Computed values

compound & symmetry & system & theory & remark & result & measured \\
\hline
In3Ga2AsSb4 & R3m & - & TPSS & doubtful: it includes the strain energy of another functional's geometry & formation energy from the elements -0.10 eV/atom & - \\
hexagonal Ni$_{6}$HfAl & #187 & - & MACE-MPA-0 (machine-learned potential) & - & formation energy from the elements -0.43 eV/atom & - \\
orthorhombic NbMoSi$_{4}$C$_{6}$ & #25 & - & MACE-MPA-0 (machine-learned potential) & without LO-TO splitting & highest-frequency Γ mode without LO–TO splitting 804 1/cm & - \\
hexagonal Hf$_{2}$ZrAl$_{6}$ & #191 & - & PET-OMat-S (machine-learned potential) & without LO-TO splitting & highest-frequency Γ mode without LO–TO splitting 414 1/cm & - \\
orthorhombic CaTi$_{2}$N$_{3}$ & #71 & - & r2SCAN+SOC & - & V/N 11.9 Å3/atom & - \\
InGaSSe & P63mc & - & optB88-vdW & - & electron effective mass 0.15 m₀ & - \\
vanadium aluminium carbide MAX phase & #194 & uniaxial [11-20] strain of -3% & r2SCAN+D3(BJ)-ATM & - & average DOS within approximately ±0.2 eV of the Fermi level 0.509 states/eV per atom; total energy per atom referenced to zero strain 11.16 meV atom⁻¹; uniaxial stress (+ tensile, − compressive) -10.22 GPa & - \\
cubic Y$_{4}$O & #221 & - & BEEF-vdW & - & average DOS within approximately ±0.4 eV of the Fermi level 1.194 states/eV per atom; G$_{VRH}$ 21.20 GPa; Young's modulus (Voigt–Reuss–Hill average) 57.11 GPa; elastic modulus C$_{11}$ 69.35 GPa; elastic modulus C$_{12}$ 58.39 GPa; elastic modulus C$_{44}$ 47.55 GPa & - \\
monoclinic CuBSSe & #9 & - & SevenNet-l3i5 (machine-learned potential) & without LO-TO splitting & highest-frequency Γ mode without LO–TO splitting 625 1/cm & - \\
tetragonal NaBaTa$_{2}$O$_{6}$ & #123 & - & HSE06 hybrid DFT & - & theoretical energy band gap 0.00 eV & - \\
tetragonal YZr$_{2}$Pt$_{3}$ & #123 & - & vdW-DF2 & - & average DOS within approximately ±0.4 eV of the Fermi level 0.982 states/eV per atom & - \\
scheelite-type yttrium vanadate & - & +2% strain along the [001] axis, no transverse cell relaxation & DFT (PBEsol) & - & ε$_{s}$ 17.1 & unstrained YVO4 (I41/amd): static permittivity = 11.03 (polycrystal, microwave TE01δ resonator) \\